Computed values

compound  space group  case  method  volume [Å³/atom]  measured
4H-silicon carbide  -  -  r2SCAN meta-GGA  10.3  SiC (R3m): volume 10.36 Å³/atom (diffraction)
triclinic Ta2As4O11  P-1, #2  -  r2SCAN meta-GGA  14.7  -
orthorhombic PtGe2 (platinum digermanide)  Pnnm, #58  -  r2SCAN meta-GGA  17.7  volume 17.39 Å³/atom (diffraction)
zinc blende gallium antimonide  -  -  HSEsol  28.1  -
cubic CoNi7  Fm-3m, #225  -  r2SCAN meta-GGA  10.6  -
tetragonal PdV2O6  P42/mnm, #136  -  r2SCAN+U  10.1  -
PtO2  P63mc  -  HSE06+D3  11.4  -
cubic Sr3CdO4  Pm-3m, #221  -  HSE06 hybrid DFT  16.1  -
monoclinic CaY2Se2S2  P2/m, #10  -  r2SCAN+rVV10  26.7  -
orthorhombic Ti3O3N2  Cmcm, #63  -  r2SCAN meta-GGA  11.4  -
layered Li2MnO3  -  -  r2SCAN+rVV10  8.1  volume 8.24 Å³/atom (diffraction)
tetragonal LiZr3In4  I4/mmm, #139  -  r2SCAN+rVV10  21.2  -
tetragonal Pb3TiO5  P4/nmm, #129  -  r2SCAN+rVV10  16.5  -
K2CrO4  Pnma  no spin  r2SCAN+U  16.5  K2CrO4 (Pnma): volume 16.84 Å³/atom (diffraction)
eta-carbide W6Fe6C  -  -  r2SCAN meta-GGA  12.9  volume 12.56 Å³/atom (diffraction)
rhombohedral ZnInAsSe  R3m, #160  -  r2SCAN meta-GGA  25.8  -
Li4Sr2MgGe2N6  C2/m  -  r2SCAN meta-GGA  12.3  -
monoclinic FeAs4  P21/c, #14  -  r2SCAN meta-GGA  18.0  -
cubic K3SbS4 (potassium thioantimonate)  I-43m, #217  -  r2SCAN+rVV10  28.0  K3SbS4 (Cmc21): volume 29.12 Å³/atom (diffraction)
rhombohedral ordered CaTe0.25Se0.75  R3m, #160  -  r2SCAN+rVV10  36.8  -
beta-silver molybdate  -  -  r2SCAN+rVV10  14.1  volume 14.45 Å³/atom (298 K, diffraction)
Dy2TeSe2  Pnma  -  r2SCAN+rVV10  26.2  -
ilmenite-type MnGeO3  R-3  -  r2SCAN meta-GGA  10.4  MnGeO3 (Pbca): volume 12.20 Å³/atom (diffraction)
tetragonal CsBa2Cr2F11  I4/mmm, #139  -  r2SCAN+U  17.2  volume 17.24 Å³/atom (293 K, diffraction)